First-principles data

- LiFeO2 (P4/mmm): Slack's formula on r2SCAN+U's elastic constants Slack-model lattice thermal conductivity κ_L at 300 K 56.0 W m-1 K-1
- KCaO6(O2) (Iba2): DFT (r2SCAN) formation energy per atom -0.8 eV per atom
- BaFe2O4 (Ima2): r2SCAN+U computed min. direct gap 3.56 eV
- Fe(OH)2F (C2): DFT (r2SCAN) formation energy per atom -1.6 eV per atom
- TiH3 (Pm-3n): DFT (r2SCAN) magnetic moment 0.0 μB/atom
- Cs2CuIr(CN)6 (Fm-3m): r2SCAN+rVV10 mass per unit volume 3.72 g/cm^3, cohesive energy 5.63 eV per atom
- rock-salt LaN (Fm-3m): DFT-PBE mass per unit volume 6.78 g/cm^3, cohesive energy 6.03 eV per atom, D(E_F) 0.04 per eV per atom [measured: density 6.73 g/cm³, cohesive energy 6.244 eV per atom (heats of formation)]
- LuHBr2 (R3m): r2SCAN+rVV10 magnetic moment 0.0 μB/atom
- RbFeTi2O6 (P2/m): DFT (r2SCAN) maximum local magnetic moment 3.86 μB, volume magnetization μ_0M 0.00 T, ferromagnetic stabilization energy relative to the lowest competing magnetic order -36 meV per magnetic atom
- Sr7Ti2O11 (I4/mmm): DFT (r2SCAN) formation energy per atom -3.2 eV per atom
- RbLi5As2 (R-3m): DFT (r2SCAN) mass per unit volume 2.89 g/cm^3, formation energy ΔE_cp relative to the most competing phases 61 meV atom⁻¹, cohesive energy 2.50 eV per atom
- CrB2O4 (I-4): r2SCAN+U mean atomic volume 9 Å³/atom
- Fe3Cr2O7F7 (P-1): DFT-PBE formation energy per atom -1.9 eV per atom
- MnCo4Al8 (I4/mmm): DFT (r2SCAN) mass per unit volume 4.83 g/cm^3, formation energy ΔE_cp relative to the most competing phases 127 meV atom⁻¹, cohesive energy 4.22 eV per atom, D(E_F) 0.52 per eV per atom
- HgNiMnO4 (Imma): DFT-PBE shear modulus μ 35 GPa, Young's modulus 97 GPa
- Eu2Hf2O7 (P-4m2): the free ion's multiplets 300 K effective moment of the f-block ion in the free-ion limit 3.1 μB
- MgPtAu2O4 (P2/m): DFT (r2SCAN) formation energy per atom -1.0 eV per atom
- BiMg2O2(PO4) (Cmcm): HSEsol mean atomic volume 12 Å³/atom [measured: BiMg2O2(PO4) (Pnma): volume 12.25 Å³/atom (diffraction)]
- RbGdTe4 (P4/nbm): DFT-PBE mean atomic volume 37 Å³/atom [measured: volume 35.29 Å³/atom (diffraction)]
- MgV2Ga4 (I4/mmm): DFT-PBE mean atomic volume 16 Å³/atom
- CeB2C2 (P4/mbm): DFT (r2SCAN) shear modulus μ 121 GPa, Young's modulus 288 GPa
- CsBaBiSnTe5 (Cmc21): r2SCAN+rVV10 formation energy per atom -0.9 eV per atom
- BiMn3Cr4O12 (Im-3): r2SCAN+U (remark: the magnetic order is undecided) maximum local magnetic moment 3.43 μB, volume magnetization μ_0M 1.38 T, ferromagnetic stabilization energy relative to the lowest competing magnetic order 0.0 meV per magnetic atom
- Y2FeGa6 (Fm-3m), transition: Curie: PBE linear response Curie-Weiss temperature from linear response 232 K, width of the magnon spectrum calculated by linear response 144 meV